Calculated properties

Within DFT (PBE), chalcopyrite-type ZnGeP2 is found to have an atomic volume of 20.5 Å^3/atom. Measurements on it find a volume of 20.05 Å³/atom (diffraction).
trigonal CaAl2Si2 (#164) was studied in DFT (PBEsol), where its atomic volume equals 20.6 Å^3/atom. In the lab, it shows a volume of 21.11 Å³/atom (diffraction).
trigonal BaGa4Sn (#156) was studied in SevenNet-0 (machine-learned potential), where its atomic volume equals 25.0 Å^3/atom.
Within DFT (PBE), Cs2InBiCl6 (Fm-3m) is found to have an atomic volume of 37.8 Å^3/atom.
Within PW91, HfNiSi (F-43m) is found to have an atomic volume of 16.2 Å^3/atom.
ZrTi3N4 (R-3m) was studied in DFT (PBE), where its atomic volume equals 10.2 Å^3/atom.
rhombohedral TiBi2AlO6 (#148) was studied in DFT (PBEsol), where its atomic volume equals 11.4 Å^3/atom.
Pt2Si (I4/mmm) was studied in DFT (PBE), where its atomic volume equals 15.9 Å^3/atom. As measured, it has a volume of 15.49 Å³/atom (diffraction).
Within DFT (PBEsol), In5Ga3P4Sb4 (Pm) is found to have an atomic volume of 27.6 Å^3/atom.
monoclinic RuCoGeSi (#4) was studied in DFT (PBEsol), where its atomic volume equals 12.6 Å^3/atom.
HfTiO4 (C2) was studied in CHGNet 0.3.0 (machine-learned potential), where its atomic volume equals 13.0 Å^3/atom.
Within DFT (PBEsol), rhombohedral ordered Ta0.5Nb0.5C (#166) is found to have an atomic volume of 11.0 Å^3/atom.